{"compound": "Al2Ga2SiO8", "space_group": "C2/m", "method": "N12", "mean electron effective mass [m_e]": 0.42}
{"compound": "Ti3Mo2Si2C7", "space_group": "R3m", "system": "under biaxial strain of -2.25% in the (0001) plane", "method": "r2SCAN+rVV10", "volume [Å³/atom]": 11.8}
{"compound": "PdSn2", "space_group": "Pnnm", "method": "r2SCAN", "electron-phonon coupling constant λ": 0.479, "electrons' mean free path at 300 K [nm]": 7.816}
{"compound": "rhombohedral lanthanum aluminate", "space_group": "R-3c", "method": "PBEsol+D3(BJ)", "volume [Å³/atom]": 10.6, "measured": "volume = 10.85 Å³/atom (diffraction)"}
{"compound": "BaSnTe2", "space_group": "R-3m", "method": "evGW0@r2SCAN", "calculated band gap [eV]": 1.86}
{"compound": "potassium aurate", "space_group": "Cmcm", "system": "under biaxial strain of +1.5% in the (001) plane, other dimensions fixed", "method": "optPBE-vdW", "calculated band gap [eV]": 1.33}
{"compound": "Hg5S2Se3", "space_group": "I-4m2", "method": "Stillinger-Weber (force field)", "volume [Å³/atom]": 26.9}
{"compound": "InAl3P3As", "space_group": "Pmm2", "system": "under biaxial strain of +1.5% in the (001) plane, other dimensions fixed", "method": "LDA", "energy relative to the unstrained cell [meV/atom]": 5.371, "mean in-plane stress, positive in tension [GPa]": 2.561}
{"compound": "BaZrSb2O8", "space_group": "P-3m1", "method": "PBEsol0", "lowest optical phonon at the zone centre (negative if imaginary) [cm⁻¹]": -74.24}
{"compound": "PtAu4", "space_group": "I4/m", "method": "PET-OMAD-S (machine-learned potential)", "lowest optical phonon at the zone centre (negative if imaginary) [cm⁻¹]": 82.27}
{"compound": "Zn2Sn2As3Sb", "space_group": "C2", "system": "under biaxial strain of -2.4% in the (001) plane, other dimensions fixed", "method": "r2SCAN", "lowest optical phonon at the zone centre (negative if imaginary) [cm⁻¹]": 54.68}
{"compound": "YLaSi2", "space_group": "Amm2", "method": "WC", "density of states within about 0.2 eV of the Fermi level [states/eV per atom]": 0.751, "mean Fermi velocity [10⁵ m/s]": 2.965}
{"compound": "Zr4ZnSiC2", "space_group": "P-6m2", "method": "PBEsol", "remark": "without LO-TO splitting", "highest zone-center phonon frequency [cm-1]": 566}
{"compound": "Ba2HfZrO6", "space_group": "Fm-3m", "system": "at 20 GPa", "method": "PBEsol", "calculated smallest direct gap [eV]": 3.557}
{"compound": "KHI2", "space_group": "I4/mcm", "method": "r2SCAN", "mean electron effective mass [m_e]": 0.77}
{"compound": "Ca2Ga3Ge", "space_group": "Cm", "method": "r2SCAN", "phonon-limited resistivity at 300 K [μΩ cm]": 62.7}
{"compound": "In2Ga2AlP5", "space_group": "R3m", "method": "PET-OMAD-S (machine-learned potential)", "bulk modulus [GPa]": 73}
{"compound": "WC-type niobium nitride", "space_group": "P-6m2", "system": "at 7.5 GPa", "method": "TM", "volume [Å³/atom]": 10.6, "measured": "NbN (P-6m2) at ambient pressure: volume = 10.44 Å³/atom (diffraction)"}
{"compound": "Ti3Nb3Ir2", "space_group": "R32", "method": "PBEsol", "volume [Å³/atom]": 15.9}
{"compound": "Al2PSb", "space_group": "Pmc21", "system": "under biaxial strain of -1% in the (001) plane", "method": "HSE06", "calculated band gap [eV]": 1.47}
{"compound": "MnTiF6", "space_group": "R-3", "method": "PBEsol", "volume [Å³/atom]": 14.5}
{"compound": "Zr2As", "space_group": "P4/nmm", "method": "r2SCAN", "lowest optical phonon at the zone centre (negative if imaginary) [cm⁻¹]": 82.20}
{"compound": "Be2HgZn3Te6", "space_group": "P3m1", "method": "r2SCAN", "calculated band gap [eV]": 1.11}
{"compound": "1T-tin diselenide", "space_group": "P-3m1", "method": "HSE06+D3(BJ)", "calculated smallest direct gap [eV]": 1.861, "measured": "smallest direct gap = 1.97 eV (CdI2 type, single crystal, 77 K, allowed direct transitions, optical absorption edge)"}
{"compound": "Mg2HfZrN4", "space_group": "P2/m", "system": "under biaxial strain of +3.6% in the (010) plane", "method": "DSH", "calculated smallest direct gap [eV]": 2.144}
{"compound": "Nb4Mo3Pt", "space_group": "Pmmm", "system": "under biaxial strain of +3% in the (001) plane", "method": "MACE-MPA-0 (machine-learned potential)", "remark": "without LO-TO splitting", "highest zone-center phonon frequency [cm-1]": 226}
{"compound": "half-Heusler HfPtGe", "space_group": "F-43m", "system": "+3.6% strain along [001], no Poisson relaxation", "method": "PBEsol", "lowest optical phonon at the zone centre (negative if imaginary) [cm⁻¹]": 154.3}
{"compound": "Si4C3Ge", "space_group": "I-42m", "system": "at 7.5 GPa", "method": "TM", "volume [Å³/atom]": 11.9}
{"compound": "YVOSe2", "space_group": "C2/m", "method": "AM05+U", "density of states within about 0.4 eV of the Fermi level [states/eV per atom]": 0.099, "spin polarisation near the Fermi level [%]": 64.86, "largest spin moment on one atom [μB]": 1.993}
{"compound": "Ca2Rh3As", "space_group": "R-3m", "system": "+1% biaxial strain in the (0001) plane", "method": "TPSS", "density of states within about 0.2 eV of the Fermi level [states/eV per atom]": 0.532}
{"compound": "Mn3Pb", "space_group": "Pm-3m", "method": "SevenNet-0 (machine-learned potential)", "remark": "not the ground state", "lowest optical phonon at the zone centre (negative if imaginary) [cm⁻¹]": 121.3}
{"compound": "W3S8O", "space_group": "Cmmm", "system": "at 8 GPa", "method": "vdW-DF-cx", "remark": "without LO-TO splitting", "highest zone-center phonon frequency [cm-1]": 623}